Simulation summary

hexagonal Tl$_{2}$Se (P6$_{3}$/mmc), P = 0.5 GPa by HSE06@PBE (remark: doubtful: the step to a band edge, which was taken from another method's bands, may not hold here) -> theoretical minimum direct band gap 0.557 eV
tetragonal AlGaCu$_{2}$Te$_{4}$ (I-4), under biaxial strain of +0.5% in the (001) plane by GGA-PBEsol -> E$_{strain}$ 0.274 meV atom⁻¹, mean in-plane stress σ$_{∥}$ (positive = tensile) 0.351 GPa
CuPt-ordered Ga$_{0.5}$Al$_{0.5}$As (R3m) by r2SCAN+D4 -> bulk modulus B$_{0}$ 76 GPa
rhombohedral In2AlGaSbAs3 (R3m) by GGA-PBE -> theoretical VBM–CBM gap 0.00 eV
ordered Hf$_{0.6}$Zr$_{0.4}$S$_{2}$, 2D form, uniaxial Δa/a$_{0}$ = +1.5% at fixed transverse dimensions, with a the shortest lattice vector by r²SCAN -> ionization energy 6.77 eV
orthorhombic Ni$_{5}$CoFe$_{2}$ (Pmmm) by GGA-PBE -> ΔH$_{f}$ -0.08 eV/atom
cubic CdRbF$_{3}$ (Pm-3m), under biaxial strain of -2.25% in the (110) plane by WC -> theoretical VBM–CBM gap 3.09 eV
trigonal ordered In$_{0.75}$Ga$_{0.25}$Se (P3m1) by PBE+D3(BJ) -> volume 28.0 Å³ per atom
FeMgClBr$_{3}$, 2D form by GGA-PBEsol -> electron work function 5.19 eV
R8 Si by RPBE (remark: doubtful: it includes the strain energy of another functional's geometry) -> energy with respect to the hexagonal diamond structure 170.1 meV atom⁻¹
rhombohedral Ga$_{3}$B$_{2}$As$_{4}$Sb (R3m), under biaxial strain of +2% in the (0001) plane by GGA-PBE -> unit-cell edge length a 3.948 Å, lattice constant c 47.78 Å, calculated density 5.037 g cm⁻³, mean nearest-neighbour distance 2.304 Å, shortest B nearest-neighbour distance 2.078 Å, maximum first-shell B–neighbour separation r$_{max}$ 2.364 Å
Cu2O (Pn-3m) by GGA-PBEsol -> electron effective mass 0.95 mₑ; vs measured: electron mass 0.99 m_e (cuprite, polaron mass, uncorrected)
cubic HfSiO$_{4}$ (F-43m), (111) plane strained biaxially by +2%, remaining dimensions unchanged by GGA-PBEsol (remark: doubtful) -> hole conductivity effective mass (directional harmonic mean) 1.828 mₑ
Na2MnSiO5 (P4/nmm) by PBE+U -> volume 12.0 Å³ per atom
tetragonal Nb$_{2}$CN (P4/mmm) by PET-OMat-S (machine-learned potential) -> volume 11.2 Å³ per atom
tetragonal AlCuO$_{2}$ (P4/mmm) by LDA (VWN) -> DOS near E$_{F}$ (about ±0.2 eV) 0.253 states/eV per atom, avg. Fermi velocity v$_{F}$ 1.816 10⁵ m/s
monoclinic GeSi$_{2}$O$_{6}$ (C2), +0.8% [100] uniaxial strain by GGA-PBEsol (remark: doubtful) -> hole conductivity effective mass (directional harmonic mean) 3.364 mₑ
monoclinic HfSSe (Pm), under biaxial strain of -1% in the (001) plane by PBE+D3(BJ) (remark: doubtful: the gap is so narrow that the bands may be crossed or inverted) -> theoretical VBM–CBM gap 0.14 eV
hcp Re (P6$_{3}$/mmc), (0001) plane strained biaxially by +1.5%, remaining dimensions unchanged by PET-OMAD-S (machine-learned potential) -> lowest optical-branch frequency at the BZ center (negative for an imaginary mode) 112.0 cm^-1
InAl4Sb5 (R3m), at 1 GPa by GGA-PBEsol -> volume 29.8 Å³ per atom
beta-quartz SiO$_{2}$, +0.5% [0001] uniaxial strain by Vashishta (force field) (remark: without LO-TO splitting) -> highest Γ-point phonon frequency 590 cm^-1; vs measured: unstrained SiO2 (P42/mnm): highest zone-centre phonon 966.2 cm⁻¹ (Raman)
hexagonal ordered Hf$_{0.5}$Zr$_{0.5}$N (P-6m2) by GGA-PBE (remark: without LO-TO splitting) -> highest Γ-point phonon frequency 632 cm^-1
tetragonal Cu$_{2}$MgO$_{4}$ (I4$_{1}$/a), P = 3 GPa by SevenNet-l3i5 (machine-learned potential) -> volume 9.8 Å³ per atom
orthorhombic Nb$_{7}$HfC$_{2}$N$_{6}$ (Pmm2), under biaxial strain of -1.2% in the (100) plane by GGA-PBE -> volume 10.8 Å³ per atom